compound  symmetry  system  measured  method  remark  ΔE_f [eV/atom]
indium gallium aluminum oxide (InGa₂AlO₆)  R3  -  -  MACE-MPA-0 (machine-learned potential)  -  -2.2
GeSiCSn  R3m  -  -  PBE  doubtful: it includes the strain energy of another functional's geometry  0.4
Ga₃InSb₃As  Cm  -  -  LDA  -  -0.2
Co-Au-Cu compound CoAu₂Cu  C2/m  -  -  r2SCAN  doubtful: it includes the strain energy of another functional's geometry  0.2
strontium tin titanium oxide (Sr₃SnTi₂O₉)  P4/mmm  -  -  SevenNet-l3i5 (machine-learned potential)  -  -2.8
titanium tantalum niobium nitride (TiTaNb₂N₄)  R3̄m  -  -  LAK  doubtful: it includes the strain energy of another functional's geometry  -1.2
Zn₄SSe₃  Pmm2  -  -  PET-OMAD-S (machine-learned potential)  doubtful: it includes the strain energy of another functional's geometry  -0.4
Ti2PdNiSi4  Pm  -  -  PET-OMat-S (machine-learned potential)  -  -0.4
Ga₂SeS  -  atomically thin sheet  -  PET-MAD-S 1.6 (machine-learned potential)  -  -0.7
AuLiAsCl  Pmmn  -  -  PBE+D4  doubtful: it includes the strain energy of another functional's geometry  -0.7
gallium aluminum nitride (GaAlN₂)  P3m1  -  -  optB88-vdW  -  -1.1
indium gallium aluminum sulfide (In₂GaAlS₆)  P6̄m2  -  -  PBE  -  -0.6
Ag₂SiF₆  Fm3̄m  -  -  MS2  -  -2.0
Zr2TiMoS8  P2/m  -  -  rev-vdW-DF2  -  -1.4
Zn2Ga2O5  P63/mmc  -  -  PBE  -  -1.6
Au-Sn compound AuSn₂  I4/mmm  -  AuSn2 (Pbca): formation enthalpy -42.61 kJ/mol (solution calorimetry)  RPBE  -  0.0
strontium vanadium tantalum oxide (Sr₂VTaO₆)  P4/mmm  -  -  PBEsol  doubtful: it includes the strain energy of another functional's geometry  -3.0
In₅Sb₄As  Imm2  -  -  PBE  -  -0.1
WSeTe  P3̄m1  ordered, space group P3̄m1, 14% unlike pairs  -  r2SCAN  doubtful: it includes the strain energy of another functional's geometry  -0.3
Ti4Ga2CN  P-3m1  -  -  PBE  doubtful: it includes the strain energy of another functional's geometry  -1.0
scandium niobium oxide (ScNbO₄)  P4̄m2  -  -  PBE  -  -2.9
BaSrZrSnO6  F-43m  -  -  SevenNet-l3i5 (machine-learned potential)  -  -2.7
lithium gold rhenium oxide (LiAuRe₂O₈)  I4̄  -  -  PBEsol  -  -1.4
zirconium niobium tin antimonide (Zr₃Nb₃SnSb)  R3  -  -  r2SCAN  doubtful: it includes the strain energy of another functional's geometry  -0.3